Computed values

[PET-OMat-S (machine-learned potential)] orthorhombic IrNiSi₂ [Pmn2₁, no. 31]: heat of formation = -0.60 eV/atom
[rev-vdW-DF2] 2H-MoTe2 [P63/mmc], sheet, 3 layers: IP = 4.95 eV [observed: MoTe2 (P63/mmc): ionisation energy = 4.9 eV ((0001) face, photoemission)]
[DFT (PBEsol)] hexagonal IrCu [P6̄m2, no. 187], neutral point defect V_Cu, 36-atom supercell: average DOS within approximately ±0.4 eV of the Fermi level = 1.111 states/eV per atom
[DFT (PBE)] SnGe2N4 [P21/m] (remark: doubtful: it includes the strain energy of another functional's geometry): energy of mixing ΔE_mix (reference states: Sn₃N₄ and Ge₃N₄, both in space group P63/m) = 35.02 meV/atom
[DFT (PBEsol)] chromium gallium carbide MAX phase [P6₃/mmc, no. 194], (101̄0) facet, 7.4 Å thick film: specific surface energy = 2.87 J/m^2
[DFT (PBEsol)] trigonal ordered Hg₀.₅Zn₀.₅Se [P3m1, no. 156], (112̄0) facet, 4.1 Å thick film: average distance from each atom to its closest neighbor = 2.421 angstrom, vertical distance between the film's topmost and bottommost nuclei = 2.719 angstrom, minimum distance between any two atoms = 2.370 angstrom
[DFT (PBEsol)] tetragonal IrPdGe [P4/nmm, no. 129], (100) facet, 9.7 Å thick film: average DOS within approximately ±0.2 eV of the Fermi level = 0.620 states/eV per atom
[PBE+D3] Al2PAs [P-4m2], (100) surface, 6.0 Å film: IP = 5.46 eV
[RPBE] PbFCl-type BaFI, (100) facet, 11.5 Å thick film (remark: doubtful: it includes the strain energy of another functional's geometry): specific surface energy = 0.17 J/m^2
[PBE+D3(BJ)] antifluorite potassium oxide [Fm3̄m, no. 225], (110) facet, 6.7 Å thick film (remark: doubtful: it includes the strain energy of another functional's geometry): specific surface energy = 0.54 J/m^2
[DFT (PBE)] tetragonal Tl₂ScAlF₈ [I4/mmm, no. 139]: harmonic mean of the directional hole effective masses = 1.482 m₀
[DFT (PBEsol)] isoferroplatinum (Pt₃Fe), neutral point defect V_Fe, 32-atom supercell: average DOS within approximately ±0.4 eV of the Fermi level = 0.933 states/eV per atom, spin polarization near EF = -22.86 %, net magnetic moment of the simulation cell (spin only) = 29.42 μB, largest local magnetic moment (spin contribution) = 3.301 μB
[DFT (PBE)] tetragonal ordered Sn₀.₅Ge₀.₅O₂ [I4₁/a, no. 88]: heat of formation = -1.52 eV/atom
[DFT (PBE)] hexagonal ordered Mg₀.₅Zn₀.₅Se [P6₃mc, no. 186], point defect Na_Mg, 1 in every 8, with +1.2% equibiaxial strain parallel to (0001) in the ordered crystal's frame (remark: doubtful: the moment doesn't fit the electron count, so bands are partly filled on this k-mesh): net magnetic moment of the simulation cell (spin only) = 0.880 μB, largest local magnetic moment (spin contribution) = 0.143 μB
[DFT (r2SCAN)] rhombohedral Li₅Sn₂ [R3̄m, no. 166], (0001) facet, 6.6 Å thick film: workfunction = 2.83 eV
[BKS (force field)] tetragonal silica [I4₁/amd, no. 141], (100) facet, 7.0 Å thick film: specific surface energy = 3.08 J/m^2 [observed: SiO2 (amorphous): mean surface energy = 0.27 J/m² (surface enthalpy)]
[DFT-LDA] hexagonal Ta₂VN₃ [P6̄, no. 174], point defect Hf_Ta (6-fold site), doped with 25% hafnium: average DOS within approximately ±0.4 eV of the Fermi level = 0.191 states/eV per atom
[revPBE] rhombohedral sodium bismuth sulfide [R3̄m, no. 166], (112̄0) facet, 8.1 Å thick film: IP = 4.75 eV
[DFT (PBE)] zirconia, (100) film, thickness ≈ 7 Å, S substituted for the outermost O: calculated energy band gap = 1.40 eV
[DFT (PBE)] CrB-type calcium monosilicide [Cmcm, no. 63], (001) facet, 11.7 Å thick film: workfunction = 3.33 eV
[HSE06+D3(BJ)] Li4ZnCdCl8 [F-43m]: calculated energy band gap = 5.52 eV
[PET-OMAD-S (machine-learned potential)] Ta2Nb3N5 [P-6m2], neutral N vacancy (site 1 of 3), 40-atom cell, from the pure elements: formation enthalpy = 4.01 eV
[DFT-LDA] rocksalt rubidium hydride, (001) facet, 11.9 Å thick film: specific surface energy = 0.19 J/m^2
[PBE+D3(BJ)] α-tin monoxide, sheet, 5-layer stack: IP = 4.16 eV [observed: SnO (P4/nmm): ionisation energy = 4.65 eV (film, p-type, measured in air, photoelectron spectroscopy in air)]
[DFT (PBE)] indium oxide, (0001) film, thickness ≈ 10 Å, Sc substituted for the outermost In: average distance from each atom to its closest neighbor = 2.094 angstrom, z_max − z_min of the atomic positions = 7.374 angstrom, distance from a substituted site to the nearest host atom in the film = 2.024 angstrom
[DFT (PBE)] trigonal Te₂MoO₉ [P3̄m1, no. 164]: mean atomic volume = 13.7 Å^3/atom
[DFT-LDA] orthorhombic ordered Sn₀.₅Ge₀.₅Se₀.₅Te₀.₅ [Pmc2₁, no. 26], sheet, 3-layer stack (remark: doubtful): IP = 4.52 eV
[MACE-MPA-0 (machine-learned potential)] zincblende cadmium selenide [F4̄3m, no. 216]: mean atomic volume = 30.3 Å^3/atom [observed: CdSe (P63mc): volume = 28.05 Å³/atom (diffraction)]
[DFT (PBEsol)] B1 manganese(II) oxide, (001) facet, 8.7 Å thick film (remark: not the ground state): average DOS within approximately ±0.2 eV of the Fermi level = 0.359 states/eV per atom, spin polarization near EF = 25.80 %, largest local magnetic moment (spin contribution) = 4.277 μB
[PET-MAD-S 1.6 (machine-learned potential)] VMoN2 [P-6m2]: heat of formation = -0.89 eV/atom
[DFT-LDA] L21 ZrCu₂Al (remark: doubtful: it includes the strain energy of another functional's geometry): heat of formation = -0.37 eV/atom
[DFT (PBE)] hexagonal aluminum diboride [P6/mmm, no. 191], (112̄0) facet, 9.0 Å thick film: average DOS within approximately ±0.2 eV of the Fermi level = 0.177 states/eV per atom